First-principles data

compound; symmetry; theory; remark; volume [Å³/atom]; experiment
monoclinic Ca4PrO(BO3)3; Cm, #8; r2SCAN+rVV10; -; 12.7; volume = 13.05 Å³/atom (296 K, diffraction)
Sr2SnSe5; P21212; r2SCAN+D3; -; 26.9; volume = 26.99 Å³/atom (293 K, diffraction)
cubic rhenium silicide ReSi; P2_13, #198; optB88-vdW; -; 13.9; volume = 13.61 Å³/atom (diffraction)
Cs2SO4; Pnma; PET-MAD (a learned potential that was trained on r2SCAN), at its own relaxed structure and not DFT's; -; 20.1; volume = 20.00 Å³/atom (diffraction)
cubic Na2WO4; -; DFT (PBEsol); -; 13.5; volume = 13.59 Å³/atom (298 K, diffraction)
double perovskite Cs2NaBiCl6; -; HSE06 hybrid DFT; -; 33.1; volume = 31.87 Å³/atom (298 K, diffraction)
K2Mo3O10; C2/c; revPBE; it relaxed far from the starting structure; 19.5; volume = 16.02 Å³/atom (diffraction)
scheelite-type KIO4; -; r2SCAN meta-GGA; -; 17.2; volume = 17.49 Å³/atom (diffraction)